DFT results

When LiBO2 (P21/c) is measured, the optical gap is 7.56 eV (vacuum-UV transmission cutoff). Within hybrid DFT (HSE06), LiBO2 [I-42d] is found to have a calculated electronic band gap of 9.2 eV.